compound & symmetry & system & method & remark & result & lab value \\
\hline
ilmenite-type ZnSnO3 & R-3 & Co substituting for Zn, 1 in 8 & TM & - & net spin magnetization integrated over the cell 3 Bohr magnetons; largest local magnetic moment (spin contribution) 2.643 Bohr magnetons & - \\
TaZrSi & P4/nmm & (100) surface plane, 3.8 Å film & HISS & - & WF 3.70 eV & - \\
Ga$_{5}$RhLa & P4/mmm & indium dopant on a gallium site (12-fold site), 1 in 20 & DFT-PBEsol & - & electronic DOS in a window of about ±0.4 eV centered on the Fermi energy 0.348 states/eV per atom & - \\
In$_{3}$Cs & I-4m2 & - & vdW-DF-cx & - & calculated gap between the highest occupied and lowest unoccupied levels 0.000 eV & - \\
PdRhFe & P4/nmm & (100) surface plane, 6.7 Å film & DFT-PBEsol & - & calculated band gap 0.00 eV & - \\
GaSF & Pnnm & freestanding sheet, 2 layers & HSE06+D3 & - & calculated band gap 4.95 eV & - \\
CoIn2O4 & Fd-3m & neutral Co vacancy, 28-atom cell, from the pure elements & r2SCAN+rVV10 & doubtful: it includes the strain energy of another functional's geometry & E$_{f}$ 3.85 eV & - \\
Hg$_{2}$CdMgTe$_{4}$ & I-42m & zinc dopant on a mercury site, 1 in 8 & DFT (LDA) & doubtful: it includes the strain energy of another functional's geometry & energy of substitution -0.29 eV & - \\
FeLaO$_{3}$ & Imma & - & BEEF-vdW & - & electronic DOS in a window of about ±0.4 eV centered on the Fermi energy 0.585 states/eV per atom; spin polarization near E$_{F}$ -53.11 %; largest local magnetic moment (spin contribution) 3.264 Bohr magnetons & FeLaO3 (Pnma): ordered moment 4 μB (for Fe, 290 K, neutron powder diffraction) \\
CoCu2 & I4/mmm & - & DFT-PBEsol & - & cell length a 2.452 angstrom; cell length c 11.02 angstrom & - \\
LaBaO$_{2}$I & I4mm & - & optPBE-vdW & - & volume 26.4 Å^3/atom & - \\
Cu$_{13}$Au$_{2}$ & P-1 & mercury dopant on a gold site, 1 in 4 & PET-MAD-S 1.6 (machine-learned potential) & - & energy of substitution 0.70 eV & - \\
GaRhRuZr & F-43m & titanium dopant on a zirconium site, 1 in 8 & DFT-r2SCAN & - & cell length a 6.239 angstrom; average bond length at the dopant site (8 nearest neighbors) 2.647 angstrom; volume change per atom -1.203 % & - \\
SrReO3 & C2/m & V substituting for Re, 1 in 6 & DFT-HSE06 & - & energy of substitution -1.79 eV & - \\
Al$_{7}$CuPt$_{4}$ & R3m & neutral vacant platinum site (site 3 of 4), 48-atom cell & DFT-HSE06 & - & electronic DOS in a window of about ±0.4 eV centered on the Fermi energy 0.319 states/eV per atom & - \\
Sr2TeH2 & I4/mmm & - & DFT-PBEsol & - & second-order elastic constant C$_{13}$ 23.24 GPa; second-order elastic constant C$_{33}$ 53.56 GPa; second-order elastic constant C$_{44}$ 22.58 GPa; Poisson's ratio (Hill) 0.246; longitudinal sound speed in the polycrystalline material 3.906 km/s; transverse wave speed c$_{T}$ in a polycrystalline solid 2.267 km/s & - \\